Calculated properties

Calculations on InBi2 in P6/mmm with PBEsol+SOC (remark: doubtful) yield an average electron speed at the Fermi level of 9.140 10⁵ m/s.
With mBJ, we obtain for ordered AlP0.4As0.2Sb0.4 in Imm2 (at a pressure of 1.5 GPa) a calculated direct band gap of 1.530 eV.
With PBEsol+DMFT, we obtain for wolframite-type NiMoO4 a largest local d moment surviving at long times in the paramagnet of 1.812 Bohr magnetons and a max. d-shell μ_inst of 1.871 Bohr magnetons.
Calculations on TaV2C2 in R-3m with GGA-PBEsol yield a V/N of 10.9 Å³ per atom.
With HSE, we obtain for Ba2TiO3H in Immm a calculated band gap of 0.00 eV.
Calculations on InPF6 in R-3 with GGA-PBEsol yield a calculated band gap of 4.66 eV.
Calculations on SrAl2ZrO6 in R32 with r²SCAN (remark: doubtful) yield a hole effective mass mh* harmonically averaged over directions of 1.758 m_e.
Calculations on epsilon-Fe (under uniaxial strain of +3% in the [1-100] direction) with HSE yield a V/N of 9.8 Å³ per atom. As measured, unstrained Fe (Im-3m) has a volume of 11.64 Å³/atom (10 K, diffraction).
Calculations on ordered In0.5Sc0.5N in P-3m1 with LDA yield a CBM effective mass of 0.17 m_e.
Calculations on Ta2W3Co4 in P-3m1 with GGA-PBEsol yield a formation energy from the elements of 0.14 eV per atom.
With SevenNet-l3i5 (machine-learned potential), we obtain for ScMnGe in P4/nmm a GH of 32.22 GPa, a Young's modulus (Voigt–Reuss–Hill average) of 86.62 GPa, a single-crystal elastic constant C11 of 125.2 GPa, a single-crystal elastic constant C12 of 89.88 GPa, a single-crystal elastic constant C13 of 70.70 GPa and a single-crystal elastic constant C33 of 123.9 GPa.
With GGA-PBEsol, we obtain for MnCoC2 in Amm2 (at a pressure of 6 GPa) a V/N of 8.7 Å³ per atom.